formula; space group; expt.; theory; result
SrCaCr(PO4)2; P-1, no. 2; -; HSE06; "high-frequency dielectric constant 2.89; refractive index (RI) 1.70; optical birefringence 0.046; below-bandgap Fresnel reflectance 0.067; optical polarizability 15.2 Å³ per formula unit"
AgRu2(P2O7)2; P-1; -; PBEsol+U; "high-frequency dielectric constant 4.49; refractive index (RI) 2.12; optical birefringence 0.232; below-bandgap Fresnel reflectance 0.129; optical polarizability 33.2 Å³ per formula unit; maximum polar-mode LO frequency ωLO 1197 1/cm"
orthorhombic terbium manganite; -; electronic permittivity 5.37 (orthorhombic distorted perovskite, single crystal, along b, infrared reflectivity); r²SCAN+U and HSE06; "high-frequency dielectric constant 4.97; ionic contribution to the dielectric constant 11.9; refractive index (RI) 2.23; optical birefringence 0.085; below-bandgap Fresnel reflectance 0.145; optical polarizability 7.77 Å³ per formula unit"
yttrium tungsten nitride (YWN3); Ama2, no. 40; -; HSE06; "high-frequency dielectric constant 6.25; refractive index (RI) 2.50; optical birefringence 0.145; below-bandgap Fresnel reflectance 0.184; optical polarizability 11.2 Å³ per formula unit"
strontium trisulfide (SrS3); Aea2, no. 41; -; r²SCAN and r²SCAN+rVV10; "high-frequency dielectric constant 4.96; ionic contribution to the dielectric constant 5.73; refractive index (RI) 2.23; optical birefringence 0.083; below-bandgap Fresnel reflectance 0.145; optical polarizability 13.3 Å³ per formula unit"
zirconium iron platinum antimonide (Zr2FePtSb2); I-42d, no. 122; -; HSE06; "high-frequency dielectric constant 16.4; refractive index (RI) 4.05; optical birefringence 0.023; below-bandgap Fresnel reflectance 0.365; optical polarizability 24.2 Å³ per formula unit"
HgRhF6; R-3; -; HSE06; "high-frequency dielectric constant 3.04; refractive index (RI) 1.74; optical birefringence 0.055; below-bandgap Fresnel reflectance 0.073; optical polarizability 10.8 Å³ per formula unit"
BaAgTeF; P4/nmm, no. 129; -; r²SCAN and r²SCAN+rVV10; "high-frequency dielectric constant 5.74; ionic contribution to the dielectric constant 6.77; refractive index (RI) 2.40; optical birefringence 0.311; below-bandgap Fresnel reflectance 0.169; optical polarizability 14.3 Å³ per formula unit"
lanthanum tin oxide (La3SnO6); R-3, no. 148; -; HSE06; "high-frequency dielectric constant 4.03; refractive index (RI) 2.01; optical birefringence 0.038; below-bandgap Fresnel reflectance 0.112; optical polarizability 21.0 Å³ per formula unit"
SrCu2F6; C2/m; -; r²SCAN and HSE06; "high-frequency dielectric constant 2.17; ionic contribution to the dielectric constant 4.64; refractive index (RI) 1.47; optical birefringence 0.067; below-bandgap Fresnel reflectance 0.036; optical polarizability 8.60 Å³ per formula unit"
BaMg5Bi4; P-3m1; -; r²SCAN and r²SCAN+rVV10; "high-frequency dielectric constant 12.5; ionic contribution to the dielectric constant 11.0; refractive index (RI) 3.54; optical birefringence 0.131; below-bandgap Fresnel reflectance 0.313; optical polarizability 58.1 Å³ per formula unit"
lithium osmium hydride (Li4OsH6); R-3c, no. 167; -; r2SCAN; "high-frequency dielectric constant 3.93; ionic contribution to the dielectric constant 7.29; refractive index (RI) 1.98; optical birefringence 0.022; below-bandgap Fresnel reflectance 0.108; optical polarizability 11.5 Å³ per formula unit"